DFT results

GGA-PBEsol predicts that the (110) surface of Sr2AgBi in Fm-3m (5.6 Å film) has a computed VBM–CBM gap of 0.00 eV.
HSE gives ordered NiBr$_{1.25}$Cl$_{0.75}$ in P1, no. 1 a computed VBM–CBM gap of 2.14 eV.
HISS predicts that a (010) slab of Ti$_{2}$Nb$_{2}$In (~11 Å thick, indexed on the ordered crystal's axes) has a computed VBM–CBM gap of 0.00 eV.
WC gives NiAs-type vanadium monosulfide a computed VBM–CBM gap of 0.00 eV.
r2SCAN+SOC gives CaTaN$_{2}$ in R$\bar{3}$m, no. 166 a computed VBM–CBM gap of 0.00 eV.
PBE0 predicts that Cs$_{3}$Rb$_{2}$CuBi$_{2}$ in R$\bar{3}$m, no. 166 has a computed VBM–CBM gap of 1.57 eV.
HSEsol gives the (11-20) surface of AuInSb in P3m1 (8.1 Å film) a computed VBM–CBM gap of 0.00 eV.
HSE gives MgCdSTe in P4/mmm, no. 123 a computed VBM–CBM gap of 0.00 eV.
Experimentally, W0.5Mo0.5S2 (alloy, P63/mmc) has a band gap of 2.2 eV (1 layer, 300 K, scanning tunnelling spectroscopy). HSE06+D3 predicts that an ultrathin sheet of ordered W$_{0.5}$Mo$_{0.5}$S$_{2}$ in Pc, no. 7 (number of layers: 1) has a computed VBM–CBM gap of 2.35 eV.
HSE12 gives double perovskite La$_{2}$FeCoO$_{6}$(11$\bar{2}$0) in R$\bar{3}$, no. 148 (film 5.4 angstroms in thickness) a computed VBM–CBM gap of 2.96 eV.
HSE03 gives MgY$_{3}$Ir$_{2}$(101) in P4/mmm, no. 123 (film 9.9 angstroms in thickness) a computed VBM–CBM gap of 0.00 eV.
r²SCAN predicts that the (100) surface of AcOBr in P4/nmm (6.4 Å film) has a computed VBM–CBM gap of 3.92 eV.
HSE predicts that Pb5SnS6 in P2/m has a computed VBM–CBM gap of 0.48 eV.
HSE predicts that LaOH in R$\bar{3}$m, no. 166 has a computed VBM–CBM gap of 4.14 eV.
MS-B86bl gives the (110) surface of Hf4TiN5 in I4/m (14.9 Å film) a computed VBM–CBM gap of 0.00 eV.
HSE predicts that Sr$_{4}$TaNb$_{3}$O$_{14}$ in Amm2, no. 38 has a computed VBM–CBM gap of 3.95 eV.
HSE12s gives ZrTiSi(001) in I4/mmm, no. 139 (film 7.3 angstroms in thickness) a computed VBM–CBM gap of 0.00 eV.
When Cs2ZrCl6 (Fm-3m) is measured, the optical gap is 4.77 eV (nanostructure, UV-visible absorption onset). HSEsol predicts that vacancy-ordered double perovskite cesium hexachlorozirconate(111) (film 12.0 angstroms in thickness) has a computed VBM–CBM gap of 5.10 eV.
HSE gives Ir$_{4}$Pt$_{5}$(100) in I4/mmm, no. 139 (film 12.4 angstroms in thickness) a computed VBM–CBM gap of 0.00 eV.
GGA-PBEsol predicts that a (11$\bar{2}$0) slab of IrRhNi$_{2}$Al$_{4}$ (~8 Å slab cut parallel to {110} of the cubic parent structure, with Ag occupying the outermost Al sites) has a computed VBM–CBM gap of 0.00 eV.
HSE predicts that LaAuS$_{2}$ in Pmma, no. 51 has a computed VBM–CBM gap of 0.71 eV.
SCAN+rVV10 predicts that Pb$_{2}$HgS$_{3}$(100) in C2/m, no. 12 (film 12.0 angstroms in thickness) has a computed VBM–CBM gap of 1.28 eV.
Measurements on bulk ScAu2Al (Fm-3m) find a band gap of 0 eV (a metal, no gap). vdW-DF-cx predicts that Heusler ScAu$_{2}$Al(110) (film 9.2 angstroms in thickness) has a computed VBM–CBM gap of 0.00 eV.
HSE06+D3(BJ) predicts that Hf1 S2 Se4 Ti1 Zr1 in P1̄ has a computed VBM–CBM gap of 0.83 eV.